DFT results

Task: estimate the r2SCAN+rVV10 result for As3Sc4 [Pnma].
Answer: volume 21 Å^3/atom

Task: estimate the r2SCAN+U result for AlMnO6Sc2 [P-6m2].
Answer: volume 11 Å^3/atom

Task: estimate the r2SCAN+rVV10 result for RuV2O7 [Cmmm].
Answer: volume 14 Å^3/atom

Q: What does r2SCAN+rVV10 give for Ag3Cl6Ru [P2_1/c]?
A: The volume is 21 Å^3/atom.

Task: estimate the r2SCAN result for CsHgS [Cmmm].
Answer: volume 44 Å^3/atom

Q: What does r2SCAN give for beta-In2S3?
A: The volume is 24 Å^3/atom.
In experiments on it, the volume is 23.49 Å³/atom (293 K, diffraction).

Task: estimate the r2SCAN result for Mo5N4 [Cmmm].
Answer: volume 12 Å^3/atom

Task: estimate the r2SCAN result for In3O5 [P3].
Answer: volume 13 Å^3/atom

Q: What does r2SCAN give for Ba3HfSe5 [Pnma]?
A: The volume is 34 Å^3/atom.

Q: What does r2SCAN give for O6RuY2 [P-3m1]?
A: The volume is 12 Å^3/atom.

Q: What does r2SCAN+rVV10 give for CoBTe3 [C2/m]?
A: The volume is 22 Å^3/atom.

Task: estimate the r2SCAN+rVV10 result for AsSbSn3 [P-3m1].
Answer: volume 32 Å^3/atom

Task: estimate the r2SCAN result for ZrPdB [P-3m1].
Answer: volume 14 Å^3/atom

Task: estimate the r2SCAN result for Fe4NaSb12 [P2/m].
Answer: volume 25 Å^3/atom

Task: estimate the r2SCAN result for SrSnO2 [Pbca].
Answer: volume 19 Å^3/atom

Q: What does r2SCAN give for GeIr5Mo4 [P2_1]?
A: The volume is 15 Å^3/atom.

Q: What does r2SCAN give for MgSe [Pnma]?
A: The volume is 27 Å^3/atom.

Task: estimate the r2SCAN+rVV10 result for As3La4 [I-43d].
Answer: volume 28 Å^3/atom

Q: What does r2SCAN+rVV10 give for AlBiMnSc2 [P2_1/m]?
A: The volume is 22 Å^3/atom.

Task: estimate the r2SCAN+rVV10 result for CrHfO7Ti [P-3].
Answer: volume 13 Å^3/atom

Q: What does r2SCAN give for N5ScW2 [C2/c]?
A: The volume is 12 Å^3/atom.

Task: estimate the r2SCAN+rVV10 result for P4S3 [R3m].
Answer: volume 24 Å^3/atom
Experiment gives P4S3 (Pnma) a volume of 24.29 Å³/atom (diffraction).

Task: estimate the r2SCAN result for BSc3 [P-6m2].
Answer: volume 19 Å^3/atom

Q: What does r2SCAN give for NbFeB2 [Pnma]?
A: The volume is 10 Å^3/atom.